Computed values

Within r2SCAN, pyrochroite manganous hydroxide (space group P-3m1) is found to have a maximum atomic magnetic moment μ_max of 4.26 Bohr magnetons, a net magnetization of 0.00 T and a lowest energy among non-FM spin configurations, referenced to FM of -9 meV per magnetic atom. In experiments on it, the ordered moment is 4.95 μB (for Mn, at a low temperature).

Within r2SCAN, orthorhombic V72CrGe23N24 (space group Fmm2) (remark: the magnetic order is undecided) is found to have a maximum atomic magnetic moment μ_max of 2.03 Bohr magnetons, a net magnetization of 0.01 T and an abs((N_↑ − N_↓)/(N_↑ + N_↓)) at E_F of 4 %.

Within r2SCANh, rhombohedral Sn7WO16 (space group R-3) (remark: the magnetic order is undecided) is found to have a maximum atomic magnetic moment μ_max of 0.87 Bohr magnetons, a net magnetization of 0.09 T and a lowest energy among non-FM spin configurations, referenced to FM of 1 meV per magnetic atom.

Within r2SCAN, ScFeAl (space group Cmcm) is found to have a maximum atomic magnetic moment μ_max of 2.46 Bohr magnetons, a net magnetization of 0.38 T, an abs((N_↑ − N_↓)/(N_↑ + N_↓)) at E_F of 17 % and a lowest energy among non-FM spin configurations, referenced to FM of 26 meV per magnetic atom.

orthorhombic GdYPt (space group Pnma) was studied in r2SCAN+rVV10, where its maximum atomic magnetic moment μ_max equals 7.16 Bohr magnetons, its net magnetization equals 0.00 T, its abs((N_↑ − N_↓)/(N_↑ + N_↓)) at E_F equals 0.00 % and its lowest energy among non-FM spin configurations, referenced to FM equals -10 meV per magnetic atom.

Within HSE06, triclinic Ca23Ge4AsO32 (space group P1) (remark: the magnetic order is undecided) is found to have a maximum atomic magnetic moment μ_max of 0.14 Bohr magnetons and a net magnetization of 0.01 T.

Within r2SCAN+U, NaCo3O6 (space group C2) is found to have a maximum atomic magnetic moment μ_max of 1.04 Bohr magnetons and a net magnetization of 0.00 T.

tetragonal La3MnN5 (space group I4/mcm) was studied in r2SCAN+rVV10, where its maximum atomic magnetic moment μ_max equals 0.83 Bohr magnetons, its net magnetization equals 0.09 T, its abs((N_↑ − N_↓)/(N_↑ + N_↓)) at E_F equals 100 % and its lowest energy among non-FM spin configurations, referenced to FM equals 25 meV per magnetic atom.

Within r2SCAN, PbCu3O6 (space group Cmmm) is found to have a maximum atomic magnetic moment μ_max of 0.81 Bohr magnetons, a net magnetization of 0.00 T, an abs((N_↑ − N_↓)/(N_↑ + N_↓)) at E_F of 0.00 % and a lowest energy among non-FM spin configurations, referenced to FM of -28 meV per magnetic atom.

CrTaO4 (space group Cmmm) was studied in HSE06, where its maximum atomic magnetic moment μ_max equals 2.47 Bohr magnetons, its net magnetization equals 0.00 T and its lowest energy among non-FM spin configurations, referenced to FM equals -5 meV per magnetic atom.

orthorhombic Mn2Al2B (space group Cmcm) was studied in r2SCAN, where its maximum atomic magnetic moment μ_max equals 3.09 Bohr magnetons, its net magnetization equals 0.00 T, its abs((N_↑ − N_↓)/(N_↑ + N_↓)) at E_F equals 0.00 % and its lowest energy among non-FM spin configurations, referenced to FM equals -22.4 meV per magnetic atom.

Within r2SCAN, cubic TaGe32Si31 (space group P-43m) (remark: the magnetic order is undecided) is found to have a maximum atomic magnetic moment μ_max of 0.48 Bohr magnetons, a net magnetization of 0.01 T and a lowest energy among non-FM spin configurations, referenced to FM of -1 meV per magnetic atom.

trigonal Ba3ZrNb2O9 (space group P-3m1) was studied in HSE06 (remark: the magnetic order is undecided), where its maximum atomic magnetic moment μ_max equals 0.28 Bohr magnetons, its net magnetization equals 0.00 T and its lowest energy among non-FM spin configurations, referenced to FM equals -8 meV per magnetic atom.

Within r2SCAN+U, triclinic Sr4Mg3CdCo4(PO4)8 (space group P1) is found to have a maximum atomic magnetic moment μ_max of 2.59 Bohr magnetons, a net magnetization of 0.00 T and a lowest energy among non-FM spin configurations, referenced to FM of -1 meV per magnetic atom.

Within r2SCAN0, Ba16SbO15 (space group Fmmm) is found to have a maximum atomic magnetic moment μ_max of 0.43 Bohr magnetons and a net magnetization of 0.00 T.

trigonal Gd2NBr2 (space group P-3m1) was studied in r2SCAN+rVV10 (remark: the magnetic order is undecided), where its maximum atomic magnetic moment μ_max equals 7.03 Bohr magnetons, its net magnetization equals 0.00 T, its abs((N_↑ − N_↓)/(N_↑ + N_↓)) at E_F equals 0.00 % and its lowest energy among non-FM spin configurations, referenced to FM equals -3 meV per magnetic atom.

Within r2SCANh, triclinic Sr16Y7Bi8GeO48 (space group P1) (remark: the magnetic order is undecided) is found to have a maximum atomic magnetic moment μ_max of 0.16 Bohr magnetons and a net magnetization of 0.01 T.

Within r2SCAN, tetragonal HfMnIr2 (space group P4/mmm) is found to have a maximum atomic magnetic moment μ_max of 3.88 Bohr magnetons, a net magnetization of 0.00 T, an abs((N_↑ − N_↓)/(N_↑ + N_↓)) at E_F of 0.00 % and a lowest energy among non-FM spin configurations, referenced to FM of -111 meV per magnetic atom.

Within r2SCAN+U, orthorhombic CaMo2O4 (space group Pnma) is found to have a maximum atomic magnetic moment μ_max of 1.67 Bohr magnetons, a net magnetization of 0.00 T and a lowest energy among non-FM spin configurations, referenced to FM of -120 meV per magnetic atom.

Within r2SCAN+U, cubic GdCu6O8I (space group Fm-3m) (remark: the magnetic order is undecided) is found to have a maximum atomic magnetic moment μ_max of 6.85 Bohr magnetons, a net magnetization of 0.17 T, an abs((N_↑ − N_↓)/(N_↑ + N_↓)) at E_F of 100 % and a lowest energy among non-FM spin configurations, referenced to FM of -2 meV per magnetic atom.

Within r2SCAN, Bi6NpO12 (space group R-3) (remark: the magnetic order is undecided) is found to have a maximum atomic magnetic moment μ_max of 1.03 Bohr magnetons, a net magnetization of 0.04 T and a lowest energy among non-FM spin configurations, referenced to FM of 0.0 meV per magnetic atom.

tetragonal Y4TiN4 (space group I4/m) was studied in r2SCAN (remark: the magnetic order is undecided), where its maximum atomic magnetic moment μ_max equals 0.28 Bohr magnetons, its net magnetization equals 0.00 T, its abs((N_↑ − N_↓)/(N_↑ + N_↓)) at E_F equals 0.00 % and its lowest energy among non-FM spin configurations, referenced to FM equals -2 meV per magnetic atom.

Within r2SCAN, orthorhombic MnFe6Ga6 (space group Immm) is found to have a maximum atomic magnetic moment μ_max of 3.86 Bohr magnetons, a net magnetization of 1.11 T, an abs((N_↑ − N_↓)/(N_↑ + N_↓)) at E_F of 37 % and a lowest energy among non-FM spin configurations, referenced to FM of 54 meV per magnetic atom.

monoclinic Fe3Al8 (space group C2/c) was studied in r2SCAN, where its maximum atomic magnetic moment μ_max equals 1.18 Bohr magnetons, its net magnetization equals 0.00 T, its abs((N_↑ − N_↓)/(N_↑ + N_↓)) at E_F equals 0.00 % and its lowest energy among non-FM spin configurations, referenced to FM equals -53 meV per magnetic atom.

cubic magnesium thiochromite (MgCr2S4) (space group Fd-3m) was studied in r2SCAN, where its maximum atomic magnetic moment μ_max equals 2.80 Bohr magnetons, its net magnetization equals 0.53 T and its lowest energy among non-FM spin configurations, referenced to FM equals 8 meV per magnetic atom.

Within r2SCAN+rVV10, hexagonal TiPdAl (space group P63/mmc) is found to have a maximum atomic magnetic moment μ_max of 0.40 Bohr magnetons, a net magnetization of 0.00 T, an abs((N_↑ − N_↓)/(N_↑ + N_↓)) at E_F of 0.00 % and a lowest energy among non-FM spin configurations, referenced to FM of -10 meV per magnetic atom.

hexagonal TiNb4S8 (space group P63/mmc) was studied in r2SCAN, where its maximum atomic magnetic moment μ_max equals 0.39 Bohr magnetons, its net magnetization equals 0.01 T, its abs((N_↑ − N_↓)/(N_↑ + N_↓)) at E_F equals 67 % and its lowest energy among non-FM spin configurations, referenced to FM equals 15 meV per magnetic atom.

Within r2SCAN, rhombohedral Y6O (space group R-3) (remark: the magnetic order is undecided) is found to have a maximum atomic magnetic moment μ_max of 0.16 Bohr magnetons, a net magnetization of 0.23 T and an abs((N_↑ − N_↓)/(N_↑ + N_↓)) at E_F of 35 %.

TiIrZn (space group P-3m1) was studied in r2SCAN, where its maximum atomic magnetic moment μ_max equals 0.50 Bohr magnetons, its net magnetization equals 0.00 T, its abs((N_↑ − N_↓)/(N_↑ + N_↓)) at E_F equals 0.00 % and its lowest energy among non-FM spin configurations, referenced to FM equals -21.7 meV per magnetic atom.

Within r2SCAN, hexagonal TmFe4B (space group P6/mmm) (remark: 4f moments left out) is found to have a maximum atomic magnetic moment μ_max of 2.77 Bohr magnetons, a net magnetization of 1.27 T, an abs((N_↑ − N_↓)/(N_↑ + N_↓)) at E_F of 8 % and a lowest energy among non-FM spin configurations, referenced to FM of 26 meV per magnetic atom. In the lab, it shows a saturation moment per atom of 0.193 μB (CeCo4B type, 4.2 K).

double perovskite La2MgRuO6 was studied in r2SCAN, where its maximum atomic magnetic moment μ_max equals 1.15 Bohr magnetons, its net magnetization equals 0.19 T and its lowest energy among non-FM spin configurations, referenced to FM equals 5 meV per magnetic atom.

CePd2Si2 (space group I4/mmm) was studied in r2SCAN, where its maximum atomic magnetic moment μ_max equals 0.85 Bohr magnetons, its net magnetization equals 0.00 T, its abs((N_↑ − N_↓)/(N_↑ + N_↓)) at E_F equals 0.00 % and its lowest energy among non-FM spin configurations, referenced to FM equals -8 meV per magnetic atom. As measured, it has an ordered moment of 0.7 μB (for Ce).